Formula	Space group	System	Theory	Remark	Result	expt.
CoNbZrLi	Pmm2, no. 25	-	SevenNet-l3i5 (machine-learned potential)	doubtful: it relaxed to a cell whose proportions differ from the given one's by over 8%	volume 16.7 Å³ per atom	-
TaMn2	P63/mmc	-3% biaxial strain in the (10-10) plane	MACE-MPA-0 (machine-learned potential)	-	volume 12.7 Å³ per atom	unstrained TaMn2 (P63/mmc): volume = 13.26 Å³/atom (diffraction)
VMn2BiO7	Cm, no. 8	-	LAK	-	net magnetic moment 0.73 μB per atom	-
ordered Ga0.25In0.25Al0.5N	P4/mmm, no. 123	-	PET-OMat-S+D3(BJ) (machine-learned potential)	-	bulk modulus 198 GPa	-
Zn2MgO3	P63mc, no. 186	lattice parameters set to CdZn2O3 values	PBE0@PBE	-	theoretical band gap 3.55 eV	Zn2MgO3 (alloy, P63mc): band gap = 3.99 eV (film, optical transmission)
rutile GeO2	P42/mnm	-1.2% biaxial strain in the (001) plane	rigid-ion Morse (force field)	-	volume 9.3 Å³ per atom	unstrained GeO2 (P42/mnm): volume = 9.23 Å³/atom (diffraction)
LiZnC12	P6/mmm	-	PET-MAD-S 1.6 (machine-learned potential)	-	volume 12.4 Å³ per atom	-
ordered K0.5Na0.5AlTe2	I422, no. 97	uniaxial [001] strain of +1.5%	GGA-PBEsol	-	lowest optical phonon at the zone centre (negative if imaginary) 48.91 cm⁻¹	-
CaSrPI	Pmm2, no. 25	-	optB88-vdW	-	mean electron effective mass 0.32 electron masses	-
ordered ScIn0.5Ga0.5O3	R3, no. 146	-	GGA-PBEsol	-	mean electron effective mass 0.38 electron masses	-
In2PO5	P-1	-0.5% biaxial strain in the (001) plane	GGA-PBEsol	-	longest distance from O to its first shell of neighbours 2.259 Å; strain normal to the (001) plane 0.387 %	-
Ge2BiSbTe5	R3m, no. 160	(0001) biaxial strain, ε = -1%	DFT-LDA	-	theoretical band gap 0.00 eV	-
potassium tetrabromopalladate	P4/mmm, no. 123	-	PET-OMat-S (machine-learned potential)	-	volume 36.1 Å³ per atom	volume = 33.79 Å³/atom (diffraction)
Gd2Rb3Cl9	P-3m1, no. 164	-	PBE+U	-	formation energy -2.57 eV per atom	-
α-stannous oxide	-	(001) plane strained biaxially by +2.4%, remaining dimensions unchanged	r²SCAN+D3(BJ)	-	theoretical smallest direct gap 2.260 eV	unstrained SnO (P4/nmm): smallest direct gap = 2.5 eV
Y2ScInN4	Pmmm	+2.25% shear strain between [100] and [010]	GGA-PBE	without LO-TO splitting	highest zone-center phonon frequency 572 cm⁻¹	-
Ru2NbTi	P4/mmm, no. 123	-	GGA-PBEsol	-	volume 14.8 Å³ per atom	-
Al4CuRu	P4/nmm, no. 129	-	GGA-PBEsol	-	density of states within about 0.4 eV of the Fermi level 0.421 states/eV per atom	-
Co2IrTi	P4/mmm, no. 123	-	r²SCAN	-	density of states within about 0.2 eV of the Fermi level 0.950 states/eV per atom; mean Fermi velocity 3.220 10⁵ m/s	-
Co6B2Sn5	P-62m, no. 189	-	GGA-PBE	-	lattice constant a 6.384 Å; lattice constant c 5.267 Å	-
Al3CuRh	P-3m1, no. 164	-	SevenNet-l3i5 (machine-learned potential)	-	shear modulus (Hill average) 39.88 GPa; Young's modulus (Hill average) 108.4 GPa; elastic constant C11 175.3 GPa; elastic constant C12 101.7 GPa; elastic constant C13 89.61 GPa; elastic constant C33 252.1 GPa	-
GaPb2SbO6	P4/mmm, no. 123	(100) biaxial strain, ε = -1%	GGA-PBEsol	-	theoretical smallest direct gap 0.790 eV	-
Y2CN	R-3m, no. 166	-	RPBE	-	density of states within about 0.2 eV of the Fermi level 0.696 states/eV per atom; mean Fermi velocity 3.605 10⁵ m/s	-
KMnI3	P63/mmc	-	HSE	-	theoretical smallest direct gap 3.771 eV; largest spin moment on one atom 4.508 μB	-
TaScSr2O6	Amm2, no. 38	-	GGA-PBEsol	-	longest distance from Ta to its first shell of neighbours 2.044 Å	-
ZnCdMgS3	P3m1, no. 156	-	PBEsol+D3	-	formation energy -1.00 eV per atom	-
HfSi2CGe2	Imm2, no. 44	-	optB86b-vdW	-	density of states within about 0.2 eV of the Fermi level 0.358 states/eV per atom	-
ZnSbS	Pnma	-	HSEsol	-	theoretical band gap 0.00 eV	-
AlCoPtNi	Pmmm	-1% uniaxial strain along [001]	GGA-PBEsol	-	net magnetic moment 0.42 μB per atom	-
Ba2ZrTiO6	P4/mmm	-	GGA-PBE	-	theoretical smallest direct gap 2.385 eV	-
boron nitride	-	atomically thin sheet, biaxial strain ε∥ = +1%	GFN1-xTB (tight binding)	-	lowest optical phonon at the zone centre (negative if imaginary) 703.7 cm⁻¹	-
Sn4C3Ge	P3m1, no. 156	-	GGA-PBE	doubtful: it includes the strain energy of another functional's geometry	formation energy 0.75 eV per atom	-